Calculations on the (001) surface of PdSn₄ intermetallic in Ccce (12.8 Å slab) with DFT (PBEsol) yield a work function of 4.30 eV.
Calculations on a neutral Li interstitial in 4H-Ge in P63/mmc (32-atom cell) with DFT (r2SCAN) yield a maximum change in position of a host atom of 0.062 Å.
Calculations on MgCd2ZnCo2O6 in Cm with DFT (PBE) (remark: doubtful) yield a near-Fermi-level density of states (DOS, window half-width ≈ 0.4 eV) of 0.335 states/eV per atom.
In the lab, AlAs (F-43m) shows a volume of 22.67 Å³/atom (diffraction). With DFT (PBE), we obtain for zinc-blende aluminium arsenide in F-43m a volume per atom of 23.5 A^3/atom.
With HSEsol, we obtain for MnVO4 in Cmmm a net magnetic moment μ of 0.67 μ_B/atom.
Experimentally, CdSe (Fm-3m) has a bulk modulus of 74 GPa (6-coordinate, high-pressure phase). Calculations on cadmium(II) selenide in Fm-3m with optB88-vdW yield a bulk modulus of 62 GPa.
Calculations on Co_Ru in fcc ruthenium metal (on 1 of 27 sublattice sites) with DFT (r2SCAN) yield a near-Fermi-level density of states (DOS, window half-width ≈ 0.4 eV) of 1.019 states/eV per atom.
Calculations on the (010) surface of InAlGa2P4 in Cm (9.9 Å film) with DFT (PBEsol) (remark: doubtful: it includes the strain energy of another functional's geometry) yield an E_surf of 0.73 J m-2.
Calculations on a neutral Al vacancy (site 4 of 4) in InAl4Sb5 in P1 (30-atom cell) with DFT (r2SCAN) (remark: doubtful) yield a net spin magnetization integrated over the cell of 0.257 μB and a maximum local spin moment of 0.025 μB.
In the lab, SiO2 (P41212) shows a volume of 14.11 Å³/atom (10 K, diffraction). Calculations on α-cristobalite SiO2 in P41212 with Vashishta (force field) yield a volume per atom of 13.5 A^3/atom.
With DFT (PBEsol), we obtain for In₃NAs₂ (100) in Imm2 (6.0 Å slab) a mean nearest-neighbour (NN) spacing of 2.295 Å, a slab thickness between the outermost nuclei of 4.795 Å and a minimum interatomic distance of 2.075 Å.
Calculations on Ga2Al2SiO8 in C2/m with r²SCAN+D4 yield a formation enthalpy of -2.75 eV atom⁻¹.
With PBE+D3(BJ), we obtain for a two-dimensional crystal of cadmium lead oxide (CdPb₃O₄) in P4mm (thickness of 2 layers) a cleavage energy Ecl of 0.42 J m-2.
With DFT (r2SCAN), we obtain for neutral V_Zr (site 1 of 2) in niobium zirconium oxide (NbZr₃O₈) in Pmm2 (24-atom host supercell, chemical potentials taken from the elemental phases) a formation energy of 8.75 eV.
With DFT (LDA), we obtain for neutral Pb_Al in lead aluminum niobium oxide (Pb₂AlNbO₆) in P4/mmm (40 atoms per supercell) a mean outward relaxation of the nearest neighbours around the defect of 0.140 Å and a maximum change in position of a host atom of 0.156 Å.
With DFT (r2SCAN), we obtain for a film with its surfaces parallel to the (10-10) planes of ditantalum carbide (≈8 Å thick, Ta → V substitution at the outermost Ta sites) a theoretical Eg of 0.00 eV.